Simulation summary

In3 Pb1 Sb3 Sn2 [R3, rhombohedral] was studied in r2SCAN, where its density of states within about 0.4 eV of the Fermi level equals 0.366 states/eV per atom, its highest zone-centre vibration of the computed cell equals 129.2 cm⁻¹ and its energy of mixing from InSnSb and InPbSb in the P3m1 structure equals 3.701 meV/atom. Within PBEsol, Ag1 Al1 Ge1 S4 [I-4, tetragonal] is found to have a formation energy of -0.59 eV per atom. In1 Ir4 Y1 [F-43m, cubic] was studied in r2SCAN+rVV10, where its formation energy equals -0.42 eV per atom. Sc3ZnC [P63/m] was studied in vdW-DF3-opt1, where its density of states within about 0.2 eV of the Fermi level equals 0.759 states/eV per atom. ZnSiPSb [Cc] (-0.75% biaxial strain in the (001) plane) was studied in CHGNet 0.3.0 (machine-learned potential), where its energy relative to the unstrained cell equals 0.256 meV/atom and its mean in-plane stress, positive in tension equals -0.230 GPa. Within HSE06, Cd1 Pt1 Rh2 [Cmmm, orthorhombic] is found to have a density of states within about 0.2 eV of the Fermi level of 0.630 states/eV per atom and a mean Fermi velocity of 5.835 10⁵ m/s. Within HSE06+D3(BJ), Ge2 Y3 [R-3m, rhombohedral] is found to have a volume of 28.5 Å³ per atom. Within PET-OMAD-S (machine-learned potential), La1 Pd2 Si1 [R-3m, rhombohedral] is found to have a lowest optical phonon at the zone centre (negative if imaginary) of 73.14 cm⁻¹. Within PBEsol, Cd2 Mg1 S6 Zn3 [P3m1, trigonal] is found to have a static dielectric constant of 8.9. Cd5 Hg2 S6 Se1 [Imm2, orthorhombic] (+2% strain applied along the [100] axis) was studied in r2SCAN (remark: without LO-TO splitting), where its highest zone-center phonon equals 280 cm⁻¹. Within RPA@r2SCAN, CuPt-ordered GaAlAs2 is found to have a formation energy of -0.55 eV per atom. Within rVV10, Cl1 Ga1 [Cmcm, orthorhombic] (remark: doubtful) is found to have a lattice constant b of 11.26 Å. Within PBEsol, orthorhombic BaSi2 [Pnma] (+0.5% uniaxial strain along [001]) is found to have a volume of 27.8 Å³ per atom. Experimentally, unstrained BaSi2 (Pnma) has a volume of 29.03 Å³/atom (diffraction). Au2 Cd1 Sr1 [R-3m, rhombohedral] was studied in SevenNet-0 (machine-learned potential) (remark: without LO-TO splitting), where its highest zone-center phonon equals 122 cm⁻¹. C1 Sn11 [P3m1, trigonal] was studied in PBEsol (remark: without LO-TO splitting), where its highest zone-center phonon equals 500 cm⁻¹. MoP [P-6m2] (+2% biaxial strain in the (11-20) plane) was studied in PET-OMat-S (machine-learned potential) (remark: without LO-TO splitting), where its highest zone-center phonon equals 383 cm⁻¹. As measured, unstrained MoP (P-6m2) has a highest zone-centre phonon of 409 cm⁻¹ (single crystal, Raman at room temperature). S2 Sn1 [Fd-3m, cubic] was studied in PET-OMAD-S+D3(BJ) (machine-learned potential), where its formation energy equals -0.59 eV per atom. In the lab, S2 Sn1 (hexagonal, P-3m1) shows a formation enthalpy of -0.5307 eV/atom (298.15 K). Within r2SCAN, Co1 Rh5 [P4/mmm, tetragonal] (6 GPa) (remark: doubtful) is found to have a calculated band gap of 0.00 eV. Within HSEsol, Cl2 K3 N4 Na1 [Cm, monoclinic] is found to have a density of states within about 0.2 eV of the Fermi level of 0.282 states/eV per atom. TaMoRu3Ag3 [P-6m2] was studied in PBEsol, where its density of states within about 0.2 eV of the Fermi level equals 0.815 states/eV per atom, its shear modulus (Hill average) equals 86.98 GPa, its Young's modulus (Hill average) equals 232.6 GPa, its elastic constant C11 equals 357.3 GPa, its elastic constant C12 equals 191.6 GPa and its elastic constant C13 equals 161.7 GPa. Ge1 Ta1 V1 [Fmmm, orthorhombic] was studied in r2SCAN+SOC, where its calculated band gap equals 0.00 eV. Within EAM (force field), TiTa4 [R-3m] (-3.6% biaxial strain in the (0001) plane, other dimensions held) is found to have a lowest optical phonon at the zone centre (negative if imaginary) of 111.6 cm⁻¹. Within r2SCAN, Cd2 In1 N4 P1 [Pmn2_1, orthorhombic] is found to have a volume of 13.4 Å³ per atom. Within r2SCAN, As3 I1 O4 [P4/mmm, tetragonal] is found to have a calculated band gap of 0.00 eV. Within r2SCAN, As2 B1 Ga1 [R3m, rhombohedral] (biaxially strained by +1% in the (10-10) plane) is found to have a lattice constant c of 18.59 Å, a density of 5.191 g/cm³, a mean distance to the nearest neighbour of 2.186 Å, a shortest distance from B to its first shell of neighbours of 2.082 Å, a longest distance from B to its first shell of neighbours of 2.248 Å and a strain normal to the (10-10) plane of -0.467 %. Within PBEsol+SOC, zircon-type LuVO4 [I4_1/amd, tetragonal] is found to have a calculated smallest direct gap of 2.892 eV. Measurements on it find a band gap of 3.8 eV (single crystal). Within evGW0@PBEsol, Ag4 Cl3 I1 [Pm-3m, cubic] is found to have a calculated band gap of 1.87 eV. Al2 Se5 [C2/m, monoclinic] (-3% strain applied along the [010] axis) was studied in r2SCAN+D3(BJ), where its volume equals 24.5 Å³ per atom. Within PBEsol on HSE06 bands with spin–orbit coupling, In1 N4 Sc2 Y1 [P4/mmm, tetragonal] (remark: doubtful) is found to have an electron mobility at 300 K (mean over directions) of 1120 cm²/(V s), an electron mobility at 300 K (in the basal plane) of 1151 cm²/(V s), an electron mobility at 300 K (along c) of 1058 cm²/(V s), an electron mobility at 300 K (in the strained plane, on average) of 1151 cm²/(V s), an electron mobility at 300 K (normal to the strained plane) of 1058 cm²/(V s) and a hole mobility at 300 K (mean over directions) of 124.8 cm²/(V s). Within SevenNet-0 (machine-learned potential), TaNbP4 [P1] is found to have a volume of 16.2 Å³ per atom. Within LDA, C [Fd-3m] is found to have a volume of 5.5 Å³ per atom. Experimentally, C (Fd-3m) has a volume of 5.67 Å³/atom (303 K, diffraction). InAl2Sb3 [Pmn21] was studied in PET-OMAD-S (machine-learned potential) (remark: without LO-TO splitting), where its highest zone-center phonon equals 321 cm⁻¹.